Computed values

formula; symmetry; case; method; volume [Å³/atom]; experiment
Au4Pb2P3Sb; Cm; +2% uniaxial strain along [100]; PET-MAD-S 1.6 (machine-learned potential); 23.6; -
LiIrF6; R-3, No. 148; -; vdW-DF-cx; 12.6; volume 12.60 Å³/atom (diffraction)
Co4CrSiO8; C2; -; PBE+U; 10.3; -
CdZnTe2; R3m; -0.75% biaxial strain in the (0001) plane; bond-order (force field); 30.4; -
ordered Cd0.5Hg0.5S; P4/mmm, No. 123; -; DFT-r2SCAN; 20.8; -
YCd; Pm-3m, No. 221; -; DFT-r2SCAN; 26.1; volume 25.72 Å³/atom (diffraction)
Pd2MnNiO4; C2/m, No. 12; -; PET-OMat-S (machine-learned potential); 11.5; -
tetragonal LiInO2; -; under an applied pressure of 10 GPa; PET-MAD-S 1.6 (machine-learned potential); 10.0; -
TiVO4; Cmmm, No. 65; -; CHGNet 0.3.0 (machine-learned potential); 10.5; -
ordered Bi2Se0.75S0.25; P3m1, No. 156; -; rVV10; 32.1; -
VFeNiSi; I-4m2, No. 119; under an applied pressure of 8 GPa; DFT-PBE; 11.1; -
Gd5GaAl2; I4/mcm, No. 140; -; PBE+U; 27.4; -